Simulation summary

DFT-LDA run on HfMoCN (space group No. 156), Sn on the Mo site (SnMo), 11.1% Sn doping finished: lattice parameter along the a axis = 2.980 Å, length of lattice vector c = 5.707 Å, average of the 6 shortest interatomic distances from the doping site = 2.328 Å, lattice volume change on a per-atom basis = 1.983 %
DFT (PBEsol) run on GeSiO4 (space group No. 65), N on the O site (NO) (next to 1 Ge and 2 Si), +2% equibiaxial strain parallel to (001), a {001} plane of the underlying tetragonal lattice, N doping level 25% finished: lattice parameter along the a axis = 6.183 Å, unit-cell parameter b = 6.252 Å, length of lattice vector c = 2.829 Å, average of the 3 shortest interatomic distances from the doping site = 1.880 Å, lattice volume change on a per-atom basis = 2.148 %
DFT-LDA run on Al3PAs2 (space group No. 44), C on the P site (CP), 1-in-5 replacement finished: lattice parameter along the a axis = 3.876 Å, unit-cell parameter b = 11.67 Å, length of lattice vector c = 5.518 Å, average of the 4 shortest interatomic distances from the doping site = 1.975 Å, lattice volume change on a per-atom basis = -3.634 %
r2SCAN meta-GGA run on TiMoSi2 (space group No. 31), Zr on the Ti site (ZrTi), 12.5% Zr doping finished: lattice parameter along the a axis = 3.956 Å, unit-cell parameter b = 6.086 Å, length of lattice vector c = 4.859 Å, average of the 7 shortest interatomic distances from the doping site = 2.697 Å, lattice volume change on a per-atom basis = 1.373 %
rev-vdW-DF2 run on YNbSe4 (space group P2/m), Ti substituting for Nb, 1 in 4 finished: lattice parameter along the a axis = 5.942 Å, unit-cell parameter b = 3.746 Å, length of lattice vector c = 6.721 Å, average of the 6 shortest interatomic distances from the doping site = 2.595 Å, lattice volume change on a per-atom basis = -0.301 %
DFT (PBE) run on Ta3NbO10 (space group Pmm2), Re substituting for Ta (7-fold site), 1 in 6 finished: lattice parameter along the a axis = 3.862 Å, unit-cell parameter b = 7.478 Å, length of lattice vector c = 6.212 Å, average of the 7 shortest interatomic distances from the doping site = 2.118 Å, lattice volume change on a per-atom basis = 0.510 %
DFT (PBEsol) run on InAlAsSb (space group R3m) finished: lattice parameter along the a axis = 3.885 Å, length of lattice vector c = 20.95 Å, D_calc = 6.157 g cm⁻³, average nearest-neighbor distance = 2.734 Å, separation of the closest pair of atoms = 2.585 Å
r2SCAN+D3(BJ) run on HfZrSe2Te2 (space group P2/m), I substituting for Te, 1 in 8 finished: lattice parameter along the a axis = 6.619 Å, unit-cell parameter b = 3.871 Å, length of lattice vector c = 6.674 Å, average of the 3 shortest interatomic distances from the doping site = 3.007 Å, lattice volume change on a per-atom basis = 0.258 %
DFT (PBE) run on AlYO3 (space group No. 156), N on the O site (NO) (next to 1 Al), 8.33% N doping finished: lattice parameter along the a axis = 3.329 Å, length of lattice vector c = 6.701 Å, mean distance between the dopant and the closest atom = 1.837 Å, lattice volume change on a per-atom basis = 1.399 %
DFT-LDA run on In3Ga5As8 (space group Amm2) finished: lattice parameter along the a axis = 4.081 Å, unit-cell parameter b = 16.32 Å, length of lattice vector c = 11.57 Å, D_calc = 5.569 g cm⁻³, average nearest-neighbor distance = 2.473 Å, average nearest-neighbor distance around Ga (CN = 4) = 2.456 Å
DFT (PBE) run on LaAl2Ge2 (space group No. 164) finished: lattice parameter along the a axis = 4.337 Å, length of lattice vector c = 7.012 Å [observed: a = 4.297, c = 7.013 Å (powder, X-ray diffraction)]
DFT (PBE) run on Mg4ZnO5 (space group No. 87), Al on the Zn site (AlZn), 1-in-4 replacement finished: lattice parameter along the a axis = 6.764 Å, length of lattice vector c = 4.289 Å, average of the 6 shortest interatomic distances from the doping site = 1.994 Å, lattice volume change on a per-atom basis = 0.848 %